Computed values

r²SCAN+rVV10 predicts that Mn3PtO4(OH)8 in P-1 has a volumetric mass density of 4.96 g/cm3, a decomposition energy (negative if stable) of 63 meV per atom and an E_coh of 4.22 eV per atom.
r²SCAN+rVV10 predicts that RhTe in P63/mmc (no spin) has a volume of 19.7 Å^3/atom. When RhTe (P63/mmc) is measured, the volume is 19.51 Å³/atom (diffraction).